Simulation summary

| compound | symmetry | functional | result | measured |
|---|---|---|---|---|
| Mn5Si3O12 | Ia-3d | HSE | calculated band gap 2.83 eV | - |
| CuCdSe$_{2}$O$_{6}$ | P2$_{1}$/c, #14 | B3LYP | spin moment of Cu 0.72 μB | - |
| Ni3B | Pnma | HSE06+D3 | lattice constant a 5.012 Å; lattice constant b 6.518 Å; lattice constant c 4.304 Å | a = 5.227, b = 6.613, c = 4.39 Å (powder XRD, on the paper's own axes) |
| SnZnCu$_{2}$S$_{4}$ | I$\bar{4}$, #82 | BEEF-vdW | calculated least direct gap 0.12 eV | - |
| Lu$_{2}$O$_{3}$ | Ia$\bar{3}$, #206 | r2SCAN+D3 | formation energy -3.90 eV per atom | formation enthalpy = -1879 kJ/mol |
| alpha-CaB$_{4}$O$_{7}$ | - | vdW-DF-cx | formation energy -2.70 eV per atom | formation enthalpy = -798.8 kcal/mol (single crystal, 298 K) |
| scheelite WSrO$_{4}$ | - | r2SCAN, corrected for spin-orbit coupling | formation energy -2.88 eV per atom | formation enthalpy = -393 kcal/mol, or -2.84 eV/atom (298 K) |
| rutile SnO$_{2}$ | P4$_{2}$/mnm, #136 | r2SCANh | bulk modulus 218 GPa | bulk modulus = 212.3 GPa (adiabatic) |